{"compound": "orthorhombic NaAuO₂ (sodium gold oxide)", "space_group": "Cmcm", "method": "r2SCAN", "enthalpy of formation [eV atom⁻¹]": -0.85}
{"compound": "monoclinic TlInF₃ (thallium indium fluoride)", "space_group": "C2/m", "system": "(110) surface plane, slab thickness = 12.5 Å", "method": "r2SCAN+SOC", "EA [eV]": 3.27}
{"compound": "tetragonal intermetallic Ir₂Rh (110)", "space_group": "P4/mmm", "system": "slab thickness = 7.6 Å", "method": "r2SCAN", "E_surf [J/m2]": 3.07}
{"compound": "cubic intermetallic Y₁₂Ni₆Sn", "space_group": "Im3̄", "system": "Ni-site Ag, 1 out of 12", "method": "PBEsol", "ΔE_sub [eV]": 0.58}
{"compound": "trigonal intermetallic Zr₃Ir₂RhAl₃", "space_group": "P31m", "system": "neutral Al on the Ir site, simulation box of 27 atoms", "method": "HSE06", "density of electronic states g(E) within roughly 0.4 eV on either side of the Fermi level [states/eV per atom]": 0.406}
{"compound": "orthorhombic Pb₃O₄ (lead oxide)", "space_group": "Pbam", "system": "Pb-site Ga (site 2 of 2), 1 out of 12", "method": "LDA", "ΔE_sub [eV]": -0.12}
{"compound": "double perovskite Ba₂YSbO₆", "system": "Y-site Ti, 1 out of 4", "method": "GAM", "remark": "doubtful", "calculated widest DOS gap near the Fermi level EF [eV]": 3.002}
{"compound": "orthorhombic V₆AlFeN₂ (vanadium aluminum iron nitride)", "space_group": "Amm2", "method": "HSE06", "volume [Å³ per atom]": 11.1}
{"compound": "orthorhombic intermetallic CaAu", "space_group": "Cmcm", "system": "neutral Au-site vacancy, simulation box of 24 atoms", "method": "HSEsol", "density of electronic states g(E) within roughly 0.4 eV on either side of the Fermi level [states/eV per atom]": 0.450}
{"compound": "MgZn2-type ScTc₂", "method": "r2SCAN", "density of electronic states g(E) within roughly 0.4 eV on either side of the Fermi level [states/eV per atom]": 0.860}
{"compound": "CdZn7Te8", "space_group": "Cm", "system": "Cu substituting for Zn (site 6 of 7), 1 in 21", "method": "HSE06", "calculated widest DOS gap near the Fermi level EF [eV]": 1.834, "calculated highest occupied to lowest unoccupied eigenvalue gap [eV]": 0.000}
{"compound": "Zr2In", "space_group": "P63/mmc", "system": "(11-20) surface, 10.0 Å film", "method": "r2SCAN", "average distance from each atom to its closest neighbor [Å]": 2.957, "film thickness (nucleus to nucleus) [Å]": 7.810, "minimum distance between any two atoms [Å]": 2.899}
{"compound": "Pb2SSe", "space_group": "Pmmm", "system": "Cl substituting for Se (site 2 of 2), 1 in 6", "method": "HSE06", "calculated widest DOS gap near the Fermi level EF [eV]": 0.757, "calculated highest occupied to lowest unoccupied eigenvalue gap [eV]": 0.000, "experiment": "undoped PbS0.5Se0.5 (alloy, Fm-3m): band gap = 0.33 eV (300 K)"}
{"compound": "monoclinic Ge₂Si (001)", "space_group": "P2₁", "system": "H-terminated 11.7 Å slab", "method": "HSE06", "valence band maximum below the vacuum level [eV]": 5.22}
{"compound": "trigonal Ni₂AuSe₃ (nickel gold selenide)", "space_group": "P3̄m1", "system": "Ni-site Pd (6-fold site), 1 out of 12", "method": "PBEsol", "density of electronic states g(E) within roughly 0.4 eV on either side of the Fermi level [states/eV per atom]": 0.380}
{"compound": "CuAl2-type AgIn₂", "system": "In-site Ti, 1 out of 16", "method": "HSE06", "remark": "doubtful: the cell isn't fully relaxed", "density of electronic states g(E) within roughly 0.4 eV on either side of the Fermi level [states/eV per atom]": 0.366, "spin polarisation near the Fermi level [%]": 4.82, "total magnetic moment per cell [μB]": 1.749, "largest atomic spin magnetic moment [μB]": 1.621}
{"compound": "Nb5Si3", "space_group": "Fmmm", "system": "Bi substituting for Nb (4-fold site), 1 in 20", "method": "HSE03", "density of electronic states g(E) within roughly 0.4 eV on either side of the Fermi level [states/eV per atom]": 0.416}
{"compound": "orthorhombic IrGe (iridium germanide)", "space_group": "Pnma", "system": "(110) surface plane, slab thickness = 9.0 Å", "method": "PET-MAD-S 1.6 (machine-learned potential)", "E_surf [J/m2]": 1.87}
{"compound": "tetragonal Ag₂HgSiSe₄ (100)", "space_group": "I4̄2m", "system": "slab thickness = 14.6 Å", "method": "HSE06", "average distance from each atom to its closest neighbor [Å]": 2.395, "film thickness (nucleus to nucleus) [Å]": 14.91, "minimum distance between any two atoms [Å]": 2.224}
{"compound": "Zr2Co2Al", "space_group": "Immm", "method": "HISS", "density of electronic states g(E) within roughly 0.2 eV on either side of the Fermi level [states/eV per atom]": 0.517}
{"compound": "cubic intermetallic PtAg₃", "space_group": "Pm3̄m", "method": "r2SCAN", "unit cell dimension a [Å]": 4.054}
{"compound": "GaAl4N5", "space_group": "I4/m", "system": "(110) surface, 4.6 Å film", "method": "HSE06", "calculated direct band gap [eV]": 3.002}
{"compound": "rhombohedral Mo₃S₃Br", "space_group": "R3̄", "method": "r2SCAN+SOC", "density of electronic states g(E) within roughly 0.4 eV on either side of the Fermi level [states/eV per atom]": 0.559}
{"compound": "TiPt2CuAl2", "space_group": "P2/m", "system": "(110) surface, 7.5 Å film", "method": "PBEsol", "E_vac − EF [eV]": 4.29}